Simulation summary

* V2GeC MAX phase, Vac_C^{0}, C-rich: r²SCAN defect formation energy 2.11 eV
* Gd2 O6 W1 (space group #19): r2SCAN+U (remark: the magnetic order is undecided) net magnetization 0.00 μ_B/atom
* lutetium nickelate (LuNiO3) (space group #62): r²SCAN maximum local moment m_max 1.33 μ_B, volume magnetization μ0M 0.23 T, ferromagnetic stabilization energy relative to the lowest competing magnetic order 12 meV per magnetic atom; vs experimental value: ordered moment = 1.4 μB (for Ni, the larger of two Ni sites' moments, at 2 K, by neutron diffraction, on a powder)
* smithsonite (zinc carbonate) (space group #167), H_i: r2SCAN+rVV10, against HSE06's band edges trap depth of the deepest defect level, relative to the nearest band edge 2.66 eV, donor level below the CBM 2.66 eV, acceptor ionization energy ΔEA from the valence band edge 3.20 eV, formation energy of interstitial H⁺ with the Fermi level at the valence band maximum -1.12 eV
* (10-11) Fe1 La1 O6 Te1 surface (space group #163): r²SCAN (remark: may be polar) γ_surf 1.17 J m-2
* Ag8 Mn1 S8 Sn3 Te4 (space group #42): HSE06 calculated bandgap 0.00 eV
* (010) Cs2 Te2 Zn1 surface (space group #72): HSE06, as a correction to r2SCAN+rVV10 HSE06 ionisation potential (IP) 3.80 eV, HSE06 electron affinity 0.76 eV
* BiCuP2Te6 (space group R-3), (0001) surface: r2SCAN+rVV10 γ_surf 0.15 J m-2